Calculated properties

TaWN2 (space group P-3m1) | SevenNet-l3i5 (machine-learned potential) | atomic volume: 10.6 Å3/atom
titanium nitride (TiN), (001) in-plane biaxial strain of -0.75% | GFN1-xTB (tight binding) | atomic volume: 9.1 Å3/atom; vs experiment: unstrained TiN (Fm-3m): volume = 9.51 Å³/atom (diffraction)